* sudburyite (PdSb) (space group P63/mmc): LAK V/N 22.3 Å^3/atom; vs measured: volume 20.10 Å³/atom (diffraction)
* Ta3FePd (space group Cmme): MACE-MPA-0 (machine-learned potential) V/N 16.2 Å^3/atom